Simulation summary

## W6Mo (C2/m, no. 12)
GGA-PBEsol results
volume: 16 Å^3/atom

## Sc2HfB6 (P6/mmm, no. 191)
r²SCAN results
volume: 10 Å^3/atom

## thortveitite-type manganese pyroarsenate
HSE results
remark: not the ground state
volume: 13 Å^3/atom
measured: volume = 12.57 Å³/atom (295 K, diffraction)

## Rh7In3 (C2/m, no. 12)
r²SCAN results
volume: 15 Å^3/atom

## Na2CdSiSeS3 (Cm)
r²SCAN results
volume: 22 Å^3/atom

## ordered Hf1.25Zr0.75S (Cm, no. 8)
r²SCAN results
volume: 20 Å^3/atom

## Cs4KCuBi2 (R-3m, no. 166)
r²SCAN results
volume: 46 Å^3/atom

## Sc5Sb4Te (I4/mmm, no. 139)
r²SCAN results
volume: 26 Å^3/atom

## SnPtO4 (Cmmm, no. 65)
r2SCAN+D3(BJ)-ATM results
volume: 11 Å^3/atom

## Lu3In3Te5Se (Cm)
HSE results
volume: 33 Å^3/atom

## Pt4AuCu (P4/mmm, no. 123)
r2SCAN+SOC results
volume: 15 Å^3/atom

## SrPdAuSn2 (P4/nmm)
r²SCAN results
volume: 24 Å^3/atom

## IrAl3 (P63/mmc)
PET-OMat-S (machine-learned potential) results
volume: 16 Å^3/atom

## BaPt2As (Fddd)
PET-MAD-S 1.6 (machine-learned potential) results
volume: 28 Å^3/atom

## Ti4AlC2S (P-6m2)
PET-MAD-S 1.6 (machine-learned potential) results
volume: 13 Å^3/atom

## TlSe-type thallium monosulfide
r²SCAN results
volume: 27 Å^3/atom
measured: volume = 25.76 Å³/atom (diffraction)